DFT results

Formula	Space group	Functional	Theoretical least direct gap [eV]	experiment
barium dibromide (BaBr2)	No. 174	r²SCAN+rVV10	4.29	-
YLi3F6	No. 31	HSE06	9.19	-
γ-tin difluoride	No. 92	HSE06	4.87	-
TaPtIn	F-43m	HSE06	1.48	-
BaHSI	No. 186	HSE06	4.92	-
HfGeTe4	No. 12	HSE06	0.41	-
Rb2Se5	No. 12	HSE06	1.80	-
Mn2BaSb2	No. 139	HSE06	1.16	band gap 0.41 eV (tetragonal ThCr2Si2-type, four-probe electrical resistivity)
BiIBrCl	No. 62	HSE06	3.24	-
Li7SbS6	No. 146	HSE06	1.81	-
CaSiO3	Cmcm	HSE06	6.46	-
HgNH2Br	No. 51	HSE06	3.55	-